Simulation summary

According to PET-MAD-S 1.6 (machine-learned potential), Sc2AlN3 (P2_1/m, No. 11) has a formation energy of -1.9 eV/atom.
At the PET-OMAD-S (machine-learned potential) level, KAlSeTe (I2_12_12_1, No. 24) shows a formation energy of -0.9 eV/atom.
At the GGA-PBEsol level, tungsten silicide (Cmcm, No. 63) shows a formation energy of -0.2 eV/atom. As measured, WSi2 (tetragonal, I4/mmm) has a formation enthalpy of -92.9 kJ/mol.
At the PET-OMat-S (machine-learned potential) level, Ba8Ir4Cu3Au (R3m, No. 160) shows a formation energy of -0.2 eV/atom.
At the GGA-PBEsol level, tetragonal Sr2CoMoO6 shows a formation energy of -2.3 eV/atom. As measured, it has a formation enthalpy of -2423 kJ/mol, or -2.511 eV/atom (powder, 298.15 K, drop solution calorimetry).
At the r²SCAN level, AlIn3SbTe3 (Immm, No. 71) shows a formation energy of -0.3 eV/atom.
At the HSE level, Ag4In (I4/m) shows a formation energy of -0.1 eV/atom.
At the mBEEF level, CaNi2Ga2 (P4/nmm, No. 129) (remark: doubtful: it includes the strain energy of another functional's geometry) shows a formation energy of -0.5 eV/atom.
At the vdW-DF-C09 level, Au6Ag5Sn (C2/m, No. 12) (remark: doubtful: it includes the strain energy of another functional's geometry) shows a formation energy of 0.0 eV/atom.
At the r2SCAN+D3(BJ) level, ordered Zr0.75Ti0.25Te2 (R-3m, No. 166) shows a formation energy of -1.0 eV/atom.
At the mBEEF level, NiAgCuAl4 (Pm, No. 6) (remark: doubtful: it includes the strain energy of another functional's geometry) shows a formation energy of -0.2 eV/atom.
At the SevenNet-0 (machine-learned potential) level, Sr3Ta2O8 (R-3m, No. 166) shows a formation energy of -3.0 eV/atom.
According to r²SCAN, Y3LuS4Te2 (C2, No. 5) has a formation energy of -2.2 eV/atom.
At the GGA-PBEsol level, Cs4LiAg3Ti2Te8 (C2, No. 5) shows a formation energy of -0.8 eV/atom.
At the HSE level, ordered Ga0.75Al0.25As0.125Sb0.875 (Cm, No. 8) shows a formation energy of -0.3 eV/atom.
According to SevenNet-0 (machine-learned potential), TiRuBi2O8 (Amm2, No. 38) has a formation energy of -1.5 eV/atom.